Computed values

- monoclinic Ge$_2$SiO$_6$ (Cm): r2SCAN+rVV10 shear modulus 53.7 GPa, Young's modulus 133 GPa
- PbFCl-type EuBrF (P4/nmm): r2SCAN+rVV10 bulk modulus 51 GPa
- wurtzite GaN (P63mc): DFT (PBE) volume 12 Å³/atom [observed: volume = 11.52 Å³/atom (diffraction)]
- LiZrIrSn (F-43m): r2SCAN meta-GGA energy above competing phases -128 meV/atom
- orthorhombic CeFeB$_2$ (Pnma): r2SCAN meta-GGA formation energy -0.4 eV/atom
- Zr2SnSb3 (P21/m): r2SCAN meta-GGA density 7.65 g/cm³, energy above competing phases 8 meV/atom, cohesive energy 4.30 eV/atom, states at Fermi level 0.30 per eV per atom
- cubic Eu$_3$AsI$_3$ (I4$_1$32): r2SCAN+rVV10 formation energy -1.8 eV/atom
- monoclinic Pb$_2$ZnF$_6$ (C2/c): HSE06 hybrid DFT volume 15 Å³/atom
- orthorhombic ZrV$_3$P$_2$ (Pmn2$_1$), treated as non-magnetic: r2SCAN meta-GGA volume 14 Å³/atom
- hexagonal La$_3$ZrSb$_5$ (P6$_3$/mcm): DFT-LDA volume 27 Å³/atom
- cubic TbH$_3$ (Fm$\bar{3}$m): DFT (PBE) density 7.67 g/cm³, energy above competing phases 64 meV/atom, states at Fermi level 0.08 per eV per atom [observed: TbH3 (hexagonal, P-3c1): density = 6.81 g/cm³]
- rhombohedral LaCeOs$_4$ (R$\bar{3}$m): r2SCAN meta-GGA magnetic moment 0.0 μB/atom
- tetragonal LaYSi$_2$ (I4$_1$md): r2SCAN meta-GGA density 4.90 g/cm³, energy above competing phases 94 meV/atom, cohesive energy 5.11 eV/atom, states at Fermi level 0.80 per eV per atom
- trigonal SnO (P31c): DFT (PBE) magnetic moment 0.0 μB/atom
- cubic double perovskite Sr$_2$CaWO$_6$: r2SCANh magnetic moment 0.0 μB/atom
- tetragonal Bi$_2$AlO$_4$Br (P4/nbm): r2SCAN+rVV10 magnetic moment 0.0 μB/atom
- KPaUO6 (P4/nmm): r2SCAN+U volume 17 Å³/atom
- CrF3 (R-3c): r2SCAN+U+rVV10 theoretical band gap 3.6 eV
- tetragonal VFe$_2$ (I4/mmm), double counting: fixed, kelvin: 600: PBEsol+DMFT at 600 K with a fixed double counting, paramagnetic paramagnet's gap by DMFT 0.0 eV, mass enhancement by DMFT 3.4, electronic heat capacity coefficient γ by DMFT, per formula unit 107.5 mJ/(mol K²), paramagnet's largest lasting local moment along one axis by DMFT 1.4 μB, largest instantaneous local moment along one axis by DMFT 2.14 μB
- 4H-BaMnO3 (P63/mmc): r2SCAN+U+rVV10 formation energy -2.6 eV/atom
- tetragonal BaMn$_2$SbP (I4mm): r2SCAN meta-GGA largest altermagnetic splitting 0.38 eV, mean altermagnetic splitting 0.116 eV, lead of the best altermagnetic order over the best other 16.3 meV per magnetic atom
- monoclinic Mg$_2$ScO$_2$(BO$_3$) (Pm): r2SCAN meta-GGA bulk modulus 153 GPa
- K3Ag8F6 (P-3), no spin: r2SCAN meta-GGA density 6.28 g/cm³, cohesive energy 3.22 eV/atom, states at Fermi level 0.075 per eV per atom
- tetragonal CsLaTiO$_4$ (P4/nmm): HSE06 hybrid DFT magnetic moment 0.0 μB/atom
- rhombohedral MnTcO$_3$ (R3c), transition: Néel: r2SCAN+U fit to orders mean-field Néel temperature by the fit to orders 657 K
- triclinic Na$_3$La$_3$Mo$_{20}$S$_{46}$ (P1): r2SCAN+rVV10 formation energy -1.1 eV/atom
- triclinic Ba$_2$VWO$_6$ (P1): r2SCAN+U (remark: the magnetic order is undecided) largest atomic moment 2.03 μB, magnetisation 0.00 T
- hexagonal Sr$_2$Br$_3$ (P6$_3$mc): HSEsol formation energy -2.1 eV/atom
- monoclinic PbCdOCl$_2$ (C2/m): r2SCAN meta-GGA volume 22 Å³/atom
- monoclinic BeSbF$_5$ (P2$_1$): r2SCAN+rVV10 density 3.76 g/cm³, energy above competing phases 33 meV/atom, cohesive energy 4.50 eV/atom
- cubic PtSbS (P2$_1$3): DFT (PBE) density 9.38 g/cm³, energy above competing phases 26 meV/atom, cohesive energy 4.16 eV/atom, states at Fermi level 0.47 per eV per atom
- PdHgSn (F-43m): r2SCAN meta-GGA magnetic moment 0.0 μB/atom